{"compound": "Sn2LaTaO6", "space_group": "C2/m", "method": "HSE06@PBE", "calculated band gap Eg [eV]": 2.42}
{"compound": "WMo3Te8", "space_group": "Pmm2", "system": "+0.8% biaxial strain in the (010) plane", "method": "rev-vdW-DF2", "calculated band gap Eg [eV]": 0.69}
{"compound": "Ba2OsAlO6", "space_group": "Fm-3m", "method": "TPSS", "remark": "not the ground state; doubtful: the gap is so narrow that the bands may be crossed or inverted", "calculated band gap Eg [eV]": 0.02}
{"compound": "PbZrO3", "space_group": "P4mm", "system": "-2.25% biaxial strain in the (001) plane, other dimensions held", "method": "RPBE", "calculated band gap Eg [eV]": 2.29}
{"compound": "Mg2Cd2ZnHgTe6", "space_group": "C2", "system": "-1% biaxial strain in the (100) plane", "method": "PBE+D3(BJ)", "calculated band gap Eg [eV]": 0.80}
{"compound": "TiSnS4", "space_group": "P-3m1", "system": "-1.6% biaxial strain in the (0001) plane", "method": "HSE06", "calculated band gap Eg [eV]": 0.94}
{"compound": "β-tridymite SiO2", "space_group": "P6_3/mmc", "system": "+0.75% shear strain between [0001] and [1-100]", "method": "PBE", "calculated band gap Eg [eV]": 5.37, "measured": "unstrained SiO2 (phase not stated): band gap = 9.0 eV (300 K)"}
{"compound": "ordered Hf0.5Zr0.5O2", "space_group": "Pmn2_1", "system": "at 2 GPa", "method": "PBE", "calculated band gap Eg [eV]": 3.75}
{"compound": "TaWO4", "space_group": "P-6m2", "system": "+1.5% biaxial strain in the (0001) plane, other dimensions held", "method": "PBEsol", "calculated band gap Eg [eV]": 0.00}
{"compound": "TiPtTe4", "space_group": "P2/m", "system": "at 4 GPa", "method": "vdW-DF2", "calculated band gap Eg [eV]": 0.00}
{"compound": "TiNbAl6", "space_group": "C2/m", "system": "-1.2% biaxial strain in the (100) plane", "method": "PBEsol", "calculated band gap Eg [eV]": 0.00}
{"compound": "WTe2", "system": "two-dimensional (2D) nanosheet, +1.5% biaxial strain in its plane", "method": "LDA", "calculated band gap Eg [eV]": 0.91}
{"compound": "Ti2TaRu3Ge3", "space_group": "Amm2", "method": "r2SCAN", "calculated band gap Eg [eV]": 0.00}
{"compound": "ordered WS1.5Te0.5", "space_group": "P3m1", "method": "GW (G0W0 from PBE)", "calculated band gap Eg [eV]": 0.95}
{"compound": "rock-salt LiCl", "space_group": "Fm-3m", "method": "HSE06", "calculated band gap Eg [eV]": 7.74, "measured": "band gap = 9.4 eV (rock salt, mostly low-temperature values)"}
{"compound": "Mg2AsTe2", "space_group": "P6_3/mmc", "system": "at 6 GPa", "method": "PBEsol", "calculated band gap Eg [eV]": 0.00}
{"compound": "BiIn2SbTe6", "system": "two-dimensional (2D) nanosheet, +1% uniaxial strain along a shortest lattice vector", "method": "SCAN", "remark": "doubtful: the gap is so narrow that the bands may be crossed or inverted", "calculated band gap Eg [eV]": 0.04}
{"compound": "Mo2GaC MAX phase", "space_group": "P6_3/mmc", "system": "+2.4% biaxial strain in the (0001) plane, other dimensions held", "method": "PBEsol", "calculated band gap Eg [eV]": 0.00, "measured": "unstrained Mo2GaC (P63/mmc): band gap = 0 eV (a metal, no gap)"}
{"compound": "VSSe", "space_group": "P3m1", "system": "+2% biaxial strain in the (0001) plane", "method": "LDA", "calculated band gap Eg [eV]": 0.00}
{"compound": "Li12CrMoN8", "space_group": "P-4m2", "method": "PBEsol", "calculated band gap Eg [eV]": 1.91}
{"compound": "Fe3NiB4", "space_group": "Imm2", "system": "-2% uniaxial strain along [001]", "method": "PBEsol", "calculated band gap Eg [eV]": 0.00}
{"compound": "Li2HfMoO6", "space_group": "R3", "method": "HSE06", "calculated band gap Eg [eV]": 4.54}
{"compound": "Ag5PS4Cl2", "space_group": "Amm2", "system": "+1.6% biaxial strain in the (010) plane, other dimensions held", "method": "HSE06@PBE", "calculated band gap Eg [eV]": 2.43, "measured": "unstrained Ag5PS4Cl2 (Amm2): optical gap = 2.71 eV (at room temperature, by diffuse reflectance)"}
{"compound": "ZnGeTi2O6", "space_group": "R3", "system": "-2% biaxial strain in the (0001) plane", "method": "PBEsol", "calculated band gap Eg [eV]": 1.10}